First-principles data

HSE06 predicts that Cs2InSb (space group #38) has a volume per atom of 50.1 Å^3/atom.
Experiment gives Bi2Te3 (rhombohedral, R-3m) a highest zone-centre phonon of 133 cm⁻¹ (300 K, Raman). rVV10 predicts that Bi2Te3 (space group #160) (remark: without LO-TO splitting) has a highest-frequency Γ mode without LO–TO splitting of 135 1/cm.
r2SCAN predicts that InGa3NAs3 (space group #6) (under biaxial strain of +3% in the (010) plane, other dimensions fixed) has a lowest optical phonon frequency at Γ (imaginary shown as negative) of 39.48 1/cm.
DD-r²SCANH predicts that Na2SrPbCl6 (space group #146) (lattice parameters set to Na2SrPbBr6 values) has a calculated band gap Eg of 7.30 eV.
LDA predicts that LiTiTe2 (space group #164) has a volume per atom of 21.6 Å^3/atom.
PBEsol+D3(BJ) gives Ag2SbAlSe4 (space group #82) a lowest optical phonon frequency at Γ (imaginary shown as negative) of -28.45 1/cm.
PBEsol+SOC predicts that Fe2Co (space group I4/mmm) (at 12 GPa) has a calculated band gap Eg of 0.00 eV.
PET-MAD-S 1.6 (machine-learned potential) gives TiWCAs (space group #186) a lowest optical phonon frequency at Γ (imaginary shown as negative) of 77.48 1/cm.
PBEsol predicts that CdAlGaSe3Te (space group #1) (biaxially strained by -1.5% in the (100) plane) has a volume per atom of 26.5 Å^3/atom.
PBEsol gives MnFe3Al2 (space group #65) a density of states N(E) averaged over approximately EF ± 0.4 eV of 1.095 states/eV per atom, a spin polarization ratio near the Fermi energy of 34.24 % and a maximum local spin moment of 1.678 μB.
r2SCAN gives Ba2AgCuSb2 (space group #187) a lowest optical phonon frequency at Γ (imaginary shown as negative) of 58.58 1/cm.
Experimentally, MgZn2O3 (alloy, P63mc) has a band gap of 3.99 eV (film, optical transmission). DD-RSH-CAM gives MgZn2O3 (space group #139) (P = 6 GPa) a calculated band gap Eg of 5.01 eV.
PBEsol predicts that AgCuHgSnS4 (space group #82) (under biaxial strain of +1.5% in the (100) plane, other dimensions fixed) has a lowest optical phonon frequency at Γ (imaginary shown as negative) of 37.35 1/cm.
r2SCAN predicts that Ta5TiCN5 (space group #156) has a density of states N(E) averaged over approximately EF ± 0.4 eV of 0.411 states/eV per atom.
PBEsol predicts that Fe5Pt (space group Cmmm) has a magnetic moment of 2.27 μB/atom.
MACE-MPA-0 (machine-learned potential) predicts that Zr2GaS4 (space group #10) has a lowest optical phonon frequency at Γ (imaginary shown as negative) of -52.03 1/cm.